Computed values

Compound, Symmetry, Case, Method, Remark, Result, observed
indium gallium arsenide (InGa4As5), Imm2, -, HLE16, -, electron effective mass m* 0.03 m_0, -
Cu2SiS3, Cmc21, -, HSE06, -, theoretical energy gap 2.50 eV, Cu2SiS3 (Cc): band gap 2.56 eV (powder)
iron cobalt germanide (Fe3Co4Ge), P4/mmm, -, HSE06, -, bulk modulus 186 GPa, -
D0a TaNi3, -, -, PBEsol, -, electronic DOS in a window of about ±0.2 eV centered on the Fermi energy 0.617 states/eV per atom, -
tantalum vanadium nitride (Ta2VN3), P-62c, -, r2SCAN, doubtful: two programs disagree under PBEsol, density 11.78 g/cc, -
lanthanum indium selenide (LaInSe2), P21/m, -, LDA, -, theoretical energy gap 1.09 eV, -
calcium copper phosphide (CaCu2P4), I4/mmm, -, r2SCAN, -, mean atomic volume 17.9 Å3/atom, -
KGaSbH, R3m, -, MVS, -, theoretical energy gap 2.17 eV, -
GaAl2NP2, P3m1, (0001)-plane biaxial strain: +1%, TASK, -, theoretical minimum direct energy gap 1.494 eV, -
ScIn3N4, P-43m, -, LDA, doubtful: it includes the strain energy of another functional's geometry, formation energy from the elements -0.58 eV per atom, -
Ag8CuNi intermetallic, Cmmm, "under biaxial strain of +3% in the (001) plane, other dimensions fixed", PBEsol, without LO-TO splitting, highest phonon wavenumber at q = 0 (without LO–TO splitting) 185 cm-1, -
ScNbO4, I41/a, -, PBEsol, -, static dielectric constant ε0 39.1, -